Computed values

PtS2 [Fd-3m, No. 227]
functional: DFT-r2SCAN
remark: without LO-TO splitting
highest zone-center phonon frequency: 353 cm⁻¹
observed: PtS2 (P-3m1): highest zone-centre phonon 343 cm⁻¹ (film, Raman)

Be2Zn2TeS3 [Cm]
functional: DFT-HSE06
theoretical band gap: 2.98 eV

α-SnS [Pnma, No. 62], at 4.5 GPa
functional: DFT-r2SCAN
elastic Debye temperature: 273.3 K
observed: SnS (orthorhombic, Pnma) at ambient pressure: Debye temperature 270 K (80 K)

Mo2IrRh [P4/mmm, No. 123]
functional: MS2
theoretical band gap: 0.00 eV

Ti3Zn2Ga [P4/mmm, No. 123]
functional: HISS
theoretical band gap: 0.00 eV

Cu3AsSe4 [P-43m, No. 215]
functional: PET-OMat-S (machine-learned potential)
bulk modulus: 64 GPa

ZrTiPt2Si2 [P-4m2, No. 115], ε_biax = -1.6% in the (100) plane
functional: DFT-r2SCAN
energy relative to the unstrained cell: 9.008 meV/atom
mean in-plane stress, positive in tension: -5.160 GPa

SnSi2Ge [Cm, No. 8]
functional: DFT-r2SCAN
density: 4.259 g/cm³
mean distance to the nearest neighbour: 2.433 Å
lattice constant a: 15.20 Å
lattice constant b: 4.058 Å
lattice constant c: 7.061 Å
β of the conventional cell: 117.6 °

Pd2Ag2Zn [I4/mmm, No. 139]
functional: DFT-PBEsol
volume: 15.0 Å³ per atom

Cs2TeCl4I2 [I4/mmm, No. 139]
functional: DFT-HSE06
theoretical smallest direct gap: 2.598 eV

Li2GeTe3 [Imm2, No. 44]
functional: M11
theoretical smallest direct gap: 5.219 eV

CuMoO4-III [P-1], -4.5% biaxial strain in the (010) plane
functional: DFT-r2SCAN
remark: not the ground state; doubtful: two programs disagree under PBEsol
lattice constant a: 4.533 Å
observed: CuMoO4 (P-1): a = 4.737, b = 4.872, c = 5.864 Å (crystal structure determination, on the paper's own axes)

BeZnI2Br2 [C2, No. 5]
functional: HSE06+D3
theoretical band gap: 4.78 eV

YRhPtAu [Pmmm, No. 47]
functional: DFT-PBEsol
density of states within about 0.2 eV of the Fermi level: 0.746 states/eV per atom
mean Fermi velocity: 3.502 10⁵ m/s
shear modulus (Hill average): 74.91 GPa
Young's modulus (Hill average): 196.2 GPa
Poisson's ratio (Hill average): 0.309
longitudinal speed of sound in a polycrystal: 4.361 km/s

Pt3Ni2In [P4/mmm, No. 123]
functional: DFT-PBEsol
remark: without LO-TO splitting
highest zone-center phonon frequency: 227 cm⁻¹

MgScZr2N [P4/mmm, No. 123], at the lattice parameters of MgScTi2N
functional: MS-PBEl
density of states within about 0.2 eV of the Fermi level: 0.429 states/eV per atom

TiAu2 [P2/m]
functional: DFT-PBEsol
theoretical band gap: 0.00 eV

RbAgF6 [R-3m, No. 166], at 1.5 GPa
functional: DFT-r2SCAN
static dielectric constant: 4.3

CdSiP2 [I-42d], +2.4% uniaxial strain along [110]
functional: DFT-PBEsol
remark: doubtful
static dielectric constant: 13.6

CaC2-type YC2, ε_biax = -1% in the (001) plane
functional: DFT-PBEsol
lowest optical phonon at the zone centre (negative if imaginary): 357.5 cm⁻¹

Ba2ZrTiN4 [P4mm, No. 99], ε_biax = +1.2% in the (001) plane
functional: DFT-PBEsol
volume: 16.9 Å³ per atom

PtS2Cl2 [C2/m, No. 12], +1.6% strain applied along the [010] axis
functional: vdW-DF-cx
volume: 20.6 Å³ per atom

MgCd3S4 [C2/m, No. 12]
functional: DFT (LDA)
remark: doubtful: it includes the strain energy of another functional's geometry
formation energy: -0.83 eV per atom

Sc6Ga2N [Fm-3m, No. 225]
functional: SCAN
remark: doubtful: it includes the strain energy of another functional's geometry
formation energy: -0.85 eV per atom